PBE+D3 predicts that Au$_2$Bi (P6$_3$/mmc, no. 194) (under 1 GPa pressure) has a N(E) within ~0.2 eV of E$_F$ of 0.368 states/eV per atom. SevenNet-l3i5 (machine-learned potential) predicts that CoRu$_3$Si$_8$ (Pm$\bar{3}$m, no. 221) has a volume of 14.7 Å3/atom. PBEsol predicts that MnFe2CoB2 (Cmm2) has a volume of 8.5 Å3/atom. HSEsol predicts that Ge$_3$Si (P3m1, no. 156) has a computed VBM–CBM gap of 0.60 eV. PBEsol gives Al2ScInN4 (P2/m) (+1.6% uniaxial strain along [001]) a computed minimum direct band gap of 1.872 eV. PBE+D3(BJ) gives CdI2-type HfS$_2$ a computed VBM–CBM gap of 0.85 eV. In experiments on it, the band gap is 2.01 eV (CdI2-type layered hexagonal, single crystal, 300 K, optical absorption). PBE predicts that polar orthorhombic HfO$_2$ (Pca2$_1$, no. 29) (remark: doubtful) has a mean nearest-neighbor separation of 2.067 angstrom. PET-OMAD-S (machine-learned potential) predicts that Ti$_5$CN$_4$ (R$\bar{3}$m, no. 166) (+1% isotropic strain within the (0001) plane) has an E(ε) − E(0) of 2.967 meV per atom and a mean in-plane stress σ$_∥$ (positive = tensile) of 4.970 GPa.